tetragonal LuFe2B2 (I4/mmm) by r2SCAN+rVV10 (remark: doubtful: it includes the strain energy of another functional's geometry) => formation energy from the elements -0.43 eV atom⁻¹
orthorhombic BeCo2O3 (Imm2), under biaxial strain of -2% in the (001) plane by GGA-PBE => net spin moment 0.00 μB per atom
rhombohedral ZrTaSi2 (R-3m) by PET-MAD-S 1.6 (machine-learned potential) => elastic constant C44 110.7 GPa, VRH Poisson's ratio 0.326, polycrystalline longitudinal sound velocity 5.284 km s⁻¹, transverse elastic wave velocity in the polycrystal 2.686 km s⁻¹, Debye characteristic temperature from elastic data 342.3 K
ordered Cd0.75Zn0.25Cl2, atomically thin sheet by AM05 => electron affinity 3.38 eV
wurtzite AlAs (P63mc) by RPBE+D3 => bulk elastic modulus 71 GPa; vs experimental value: AlAs (F-43m): bulk modulus 74 GPa (X-ray diffraction in a diamond anvil cell)
trigonal CdAs2O6 (P-31m) by GGA-PBEsol => min. optical phonon freq. at Γ (imag. as negative) 133.5 cm^-1, mean electronic dielectric constant ε_∞ 4.181, orientationally averaged refractive index in the long-wavelength limit 2.045, Δn (n_e − n_o) -0.161
tetragonal NiCu2Li (P4/mmm) by r2SCAN meta-GGA => computed energy gap 0.00 eV
Bi2IBr (Cm), +4.5% shear strain between [100] and [010] by PET-MAD-S 1.6+D3(BJ) (machine-learned potential) => E_strained − E_unstrained 2.750 meV per atom, σ_shear 0.507 GPa
Sc2AlN3 (C2/m) by r2SCAN meta-GGA => formation energy from the elements -1.81 eV atom⁻¹
Ge2Bi2Te5 (Cm), -2.4% biaxial strain in the (001) plane by GW (G0W0@PBE) (remark: doubtful: the k-points may have missed a band edge, or a crossing of bands) => computed energy gap 0.42 eV
tetragonal ReMoO6 (P4/mmm) by DFT-LDA => elastic constant C33 670.6 GPa, elastic constant C44 67.91 GPa, VRH Poisson's ratio 0.283, polycrystalline longitudinal sound velocity 8.458 km s⁻¹, transverse elastic wave velocity in the polycrystal 4.656 km s⁻¹, Debye characteristic temperature from elastic data 655.3 K
monoclinic YScGaN3 (Cm), under biaxial strain of +1.5% in the (001) plane by GGA-PBEsol => lattice constant a 14.39 Å, b lattice parameter 3.273 Å, c-axis lattice parameter 6.347 Å, D_calc 5.635 g/cm³, average nearest-neighbour interatomic distance 2.161 Å, shortest bond length from N to its first coordination sphere 2.021 Å
tetragonal Sr2SnTiO6 (P4/mmm), relaxed from P4mm by r2SCAN+rVV10 (remark: doubtful: it includes the strain energy of another functional's geometry) => formation energy from the elements -3.06 eV atom⁻¹
rhombohedral Na2NbOsO6 (R-3) by MACE-MPA-0 (machine-learned potential) => mean atomic volume 12.0 Å³/atom
rhombohedral ordered Ba0.5Sr0.5Hf0.5Zr0.5O3 (R-3m), -1% strain applied along the [1-100] axis by PET-MAD-S 1.6 (machine-learned potential) => E_strained − E_unstrained 1.111 meV per atom, applied uniaxial stress (σ > 0 for tension) -2.440 GPa
monoclinic ordered Ta1.5Nb0.5O5 (Pm), shear strain of +4.5% between the [100] and [010] directions by GGA-PBE => average nearest-neighbour interatomic distance 1.899 Å, shortest bond length from O to its first coordination sphere 1.797 Å, longest O bond length in the first coordination shell 2.237 Å
trigonal Ga5SbSe2Te7 (P3m1) by r2SCAN+D3(BJ) => D_calc 6.312 g/cm³, average nearest-neighbour interatomic distance 2.754 Å, lattice constant a 3.970 Å, c-axis lattice parameter 29.33 Å, mean Ga-site bond distance (CN = 6) 2.797 Å
monoclinic TaPt3S6Se2 (P2/m), under biaxial strain of -2% in the (100) plane by PBE+D3(BJ) => lattice constant a 5.367 Å, b lattice parameter 3.491 Å, c-axis lattice parameter 11.96 Å, D_calc 8.276 g/cm³, average nearest-neighbour interatomic distance 2.420 Å, shortest bond length from Pt to its first coordination sphere 2.368 Å
hexagonal ordered V5Sn1.5Si1.5 (P-62m) by r2SCAN meta-GGA => mean atomic volume 15.0 Å³/atom
orthorhombic ordered Mg0.5Cd0.25Zn0.25O (Imm2) by MACE-MPA-0 (machine-learned potential) => bulk elastic modulus 144 GPa
LiSbO2 (P3m1) by PBE+D3(BJ) (remark: doubtful) => effective mass of electrons 1.69 m₀
hexagonal close-packed Ta by AM05 => mean atomic volume 18.1 Å³/atom; vs experimental value: Ta (P-421m): volume 18.41 Å³/atom (diffraction)
orthorhombic PbSrZr2O6 (Cmmm) by SevenNet-0+D3(BJ) (machine-learned potential) => min. optical phonon freq. at Γ (imag. as negative) -90.32 cm^-1
monoclinic MoTaAs3 (C2/m), +0.5% strain applied along the [100] axis by PW91 => D(E) averaged from about 0.2 eV below to about 0.2 eV above E_F 0.434 states/eV per atom
Sc2GaAlN4 (C2/m) by GGA-PBE (remark: without LO-TO splitting) => top zone-centre optical mode 645 cm^-1
hexagonal Zr9Cr4Si (P63/mmc) by GGA-PBE => net spin moment 0.00 μB per atom
tetragonal K4HI3 (P4/mmm) by GGA-PBEsol => formation energy from the elements -1.21 eV atom⁻¹
cubic RuO4 (P-43n), 1 GPa by r2SCAN+rVV10 => mean atomic volume 13.5 Å³/atom
tetragonal CdO (P42/mnm) by PET-MAD-S 1.6 (machine-learned potential) => elastic constant C44 12.41 GPa
hexagonal YPb2 (P6/mmm) by BLYP => average Fermi velocity 5.838 10⁵ m/s
Fe4Co3Ni (Im-3m) by GGA-PBE => D(E) averaged from about 0.4 eV below to about 0.4 eV above E_F 0.939 states/eV per atom, spin polarization near the Fermi level -67.29 %, maximum spin magnetic moment on a single atom 2.774 Bohr magnetons
NbTa3Si4 (Pmmm), at 5 GPa by PET-OMAD-S (machine-learned potential) => mean atomic volume 15.0 Å³/atom